Simulation summary

When LaScBiAlO6 (space group R3) (-3.6% uniaxial strain along [1-100]) is calculated with DFT-PBE, the volume is 13 Å³ per atom.
When monoclinic Co2FeNi (space group P2/m) is calculated with DFT-PBEsol, the volume is 11 Å³ per atom.
When In3GaTe4 (space group P3m1) (-1% biaxial strain in the (0001) plane) is calculated with r²SCAN+D3(BJ), the volume is 34 Å³ per atom.
We ran DFT-PBEsol on rhombohedral N4TiZr3 (space group R-3m) and found that its volume is 11 Å³ per atom.
When CuMnAs (space group Pmm2) (+0.5% biaxial strain in the (001) plane) is calculated with SevenNet-l3i5 (machine-learned potential), the volume is 14 Å³ per atom.
In experiments on unstrained ClCsO3 (R3m), the volume is 19.67 Å³/atom (298 K, diffraction). When orthorhombic ClCsO3 (space group Pnma) ((001)-plane biaxial strain: +3.6%) is calculated with DFT-r2SCAN, the volume is 23 Å³ per atom.
As measured, SnO (P4/nmm) has a volume of 17.46 Å³/atom (diffraction). We ran PBE+D3(BJ) on SnO (space group Pmn21) and found that its volume is 19 Å³ per atom.
When orthorhombic CN3Nb3V (space group Pmm2) (+2% [010] uniaxial strain) is calculated with DFT-PBE, the volume is 11 Å³ per atom.
When Zn6S5Se (space group P3m1) is calculated with PET-MAD-S 1.6+D3(BJ) (machine-learned potential), the volume is 20 Å³ per atom.
When rhombohedral AsBInP (space group R3m) is calculated with MACE-MPA-0 (machine-learned potential), the volume is 20 Å³ per atom.
We ran SevenNet-0 (machine-learned potential) on AuGaSeTe (space group R3m) (-0.5% biaxial strain in the (0001) plane) and found that its volume is 29 Å³ per atom.
When KLiTa2O6 (space group Cmmm) is calculated with DFT-r2SCAN, the volume is 12 Å³ per atom.
We ran rigid-ion Morse (force field) on Ba2TiZrO6 (space group P4/mmm) (at 4.5 GPa) and found that its volume is 14 Å³ per atom.
When monoclinic CdS2SeTeZn3 (space group Cm) ((001)-plane biaxial strain: +1%) is calculated with Stillinger-Weber (force field), the volume is 24 Å³ per atom.
When hexagonal Ag3Ca3PSb2 (space group P-6) is calculated with PET-OMat-S (machine-learned potential), the volume is 24 Å³ per atom.
We ran DFT-PBE on monoclinic Co2Fe4NiPt (space group C2/m) ((001)-plane biaxial strain: +1%) and found that its volume is 12 Å³ per atom.
We ran DFT-PBEsol on triclinic Pd3PtS4Se4 (space group P-1) ((001)-plane biaxial strain: +3%) and found that its volume is 20 Å³ per atom.
When Al3P3N8 (space group R-3m) is calculated with DFT-PBE, the volume is 8 Å³ per atom.
When orthorhombic Ag3Co3Sn2 (space group Pmm2) ((100)-plane biaxial strain: +2%) is calculated with PET-OMat-S (machine-learned potential), the volume is 17 Å³ per atom.
When unstrained ZrO2 (P21/c) is measured, the volume is 11.73 Å³/atom (298 K, diffraction). We ran SevenNet-l3i5+D3(BJ) (machine-learned potential) on monoclinic zirconia (space group P2_1/c) (+2% [010] uniaxial strain) and found that its volume is 12 Å³ per atom.
When orthorhombic Ga4La2NiPd (space group Amm2) (+0.5% [010] uniaxial strain) is calculated with PET-OMat-S (machine-learned potential), the volume is 21 Å³ per atom.
We ran PET-OMat-S (machine-learned potential) on orthorhombic lead iron tantalate (space group Pmm2) ((010)-plane biaxial strain: -2%) (remark: not the ground state) and found that its volume is 13 Å³ per atom.
We ran DFT-PBEsol on rock-salt SnP (space group Fm-3m) and found that its volume is 21 Å³ per atom.
When orthorhombic Al5As2P3 (space group Imm2) is calculated with PET-OMAD-S+D3(BJ) (machine-learned potential), the volume is 21 Å³ per atom.